Calculated properties

tetragonal Ba2SbVN4 in P4mm, No. 99 / r2SCAN / lattice constant a 4.099 Å / lattice constant c 8.098 Å / density 6.143 g/cm³ / mean distance to the nearest neighbour 2.173 Å
TaNiGa in P-62m, -2% biaxial strain in the (0001) plane / r2SCAN / lattice constant a 6.168 Å / lattice constant c 3.783 Å / density 12.37 g/cm³ / mean distance to the nearest neighbour 2.439 Å / shortest distance from Ga to its first shell of neighbours 2.349 Å / longest distance from Ga to its first shell of neighbours 2.446 Å
orthorhombic Ti4MoGeSi2 in Imm2, No. 44, (001) in-plane biaxial strain of +2.4% / r2SCAN / lattice constant a 3.768 Å / lattice constant b 4.363 Å / lattice constant c 14.96 Å / density 5.621 g/cm³ / mean distance to the nearest neighbour 2.645 Å / shortest distance from Si to its first shell of neighbours 2.643 Å
orthorhombic La2AuCu in Pmc21, No. 26 / r2SCAN / lattice constant a 4.747 Å / lattice constant b 5.796 Å / lattice constant c 7.666 Å / density 8.476 g/cm³ / mean distance to the nearest neighbour 2.951 Å
tetragonal Sr2CuFeO3Se in P4/nmm, No. 129 / r2SCAN / lattice constant a 3.943 Å / lattice constant c 15.99 Å / density 5.630 g/cm³ / mean distance to the nearest neighbour 2.223 Å; vs experimental value: a = 3.938, c = 15.971 Å (300 K, synchrotron powder X-ray diffraction)
rhombohedral PtAu in R-3m, No. 166 / PBEsol / lattice constant a 2.808 Å / lattice constant c 13.99 Å / density 20.45 g/cm³ / mean distance to the nearest neighbour 2.808 Å
Nb2MoWSe8 in Pm, -1% biaxial strain in the (001) plane / r2SCAN+D3(BJ) / lattice constant a 5.802 Å / lattice constant b 3.350 Å / lattice constant c 12.99 Å / density 7.298 g/cm³ / mean distance to the nearest neighbour 2.550 Å / shortest distance from W to its first shell of neighbours 2.530 Å
monoclinic Ni2Pd8Ga in C2/m, No. 12, NM calculation / PBEsol / lattice constant a 13.56 Å / lattice constant b 3.869 Å / lattice constant c 6.003 Å / density 11.39 g/cm³ / mean distance to the nearest neighbour 2.610 Å
orthorhombic C2N2Te3 in Pnma, No. 62, (100) in-plane biaxial strain of +2.4% / r2SCAN+D3(BJ) / lattice constant a 10.03 Å / lattice constant b 15.01 Å / lattice constant c 4.896 Å / density 3.920 g/cm³ / mean distance to the nearest neighbour 1.644 Å / shortest distance from Te to its first shell of neighbours 2.059 Å
trigonal ordered Cd0.5Zn0.5O in P3m1, No. 156, [1-100] axis strained uniaxially by -0.5% / r2SCAN / lattice constant a 3.384 Å / lattice constant c 16.93 Å / density 6.202 g/cm³ / mean distance to the nearest neighbour 2.035 Å / shortest distance from Zn to its first shell of neighbours 1.942 Å / longest distance from Zn to its first shell of neighbours 2.039 Å
monoclinic GeIBr2 in C2/m, No. 12 / HSE06+D3 / lattice constant a 7.241 Å / lattice constant b 12.04 Å / lattice constant c 8.204 Å / density 3.544 g/cm³ / mean distance to the nearest neighbour 2.345 Å / β of the conventional cell 109.6 °
monoclinic Zn2SnAs3 in Cc, No. 9 / r2SCAN / lattice constant a 7.092 Å / lattice constant b 12.25 Å / lattice constant c 7.055 Å / density 5.444 g/cm³ / mean distance to the nearest neighbour 2.472 Å / β of the conventional cell 109.3 °
orthorhombic Ni3Cu2Zn3 in Immm, No. 71, (001) in-plane biaxial strain of +1.5% / r2SCAN / lattice constant a 2.815 Å / lattice constant b 4.140 Å / lattice constant c 16.27 Å / density 8.745 g/cm³ / mean distance to the nearest neighbour 2.468 Å / shortest distance from Ni to its first shell of neighbours 2.446 Å
trigonal Pt2Pd3Si4 in P3m1, No. 156 / r2SCAN / lattice constant a 3.620 Å / lattice constant c 12.80 Å / density 9.391 g/cm³ / mean distance to the nearest neighbour 2.392 Å / shortest distance from Si to its first shell of neighbours 2.321 Å / longest distance from Si to its first shell of neighbours 2.544 Å
monoclinic Ca2Ge3O8 in C2/m, No. 12 / HSE06 / lattice constant a 11.16 Å / lattice constant b 5.882 Å / lattice constant c 4.920 Å / density 4.667 g/cm³ / mean distance to the nearest neighbour 1.935 Å / β of the conventional cell 110.2 °
H-type lanthanum disilicate, [010] axis strained uniaxially by -0.75% / r2SCAN / lattice constant a 6.827 Å / lattice constant b 6.823 Å / lattice constant c 12.54 Å / density 5.117 g/cm³ / mean distance to the nearest neighbour 1.764 Å / shortest distance from Si to its first shell of neighbours 1.598 Å; vs experimental value: La2Si2O7 (P-1): a = 6.811, b = 6.866, c = 12.502 Å (single crystal, single-crystal diffraction, on the paper's own axes); unstrained La2Si2O7 (monoclinic, P21/c): density 4.85 g/cm³